First-principles data

When NaF (P63/mmc) is calculated with LDA, the formation energy per atom is -2.81 eV per atom. When NaF (Fm-3m) is measured, the formation enthalpy is -569 kJ/mol (standard enthalpy).
When hexagonal InP (P63/mmc, no. 194) is calculated with r2SCAN, the D(E) averaged from about 0.2 eV below to about 0.2 eV above EF is 0.325 states/eV per atom and the average Fermi velocity is 6.311 10⁵ m/s.
When trigonal Cd4S2SeTe (P3m1, no. 156) is calculated with PBE, the B0 is 45 GPa.
When tetragonal Cd2SeS (P-4m2, no. 115) (uniaxially strained by +1% along [100]) is calculated with Stillinger-Weber (force field) (remark: without LO-TO splitting), the highest optical phonon frequency at Γ is 367 cm-1.
When cubic SrTiO3 (Pm-3m, no. 221) (at p = 3 GPa) is calculated with HSE06, the calculated minimum direct band gap is 3.596 eV. In the lab, SrTiO3 (Pm-3m) at ambient pressure shows a smallest direct gap of 3.74 eV (photoelectrolysis quantum efficiency).
We ran MACE-MPA-0 (machine-learned potential) on trigonal MgZnO2 (P3m1, no. 156) and found that its mean atomic volume is 12.3 Å³ per atom.
We ran PBEsol on rhombohedral IrAgCd4Al2 (R3m, no. 160) (at p = 15 GPa) and found that its D_calc is 10.62 g/cm^3, its average nearest-neighbour interatomic distance is 2.689 Å, its shortest Ag nearest-neighbour distance is 2.719 Å, its longest Ag–neighbour distance in the first coordination sphere is 2.783 Å and its ΔV/V is -18.63 %.
We ran HSE06 on rhombohedral InGa3O6 (R-3, no. 148) and found that its calculated minimum direct band gap is 3.538 eV. In the lab, In0.5Ga1.5O3 (alloy, monoclinic beta-Ga2O3 type (dominant), C2/m) shows a band gap of 4.55 eV (film).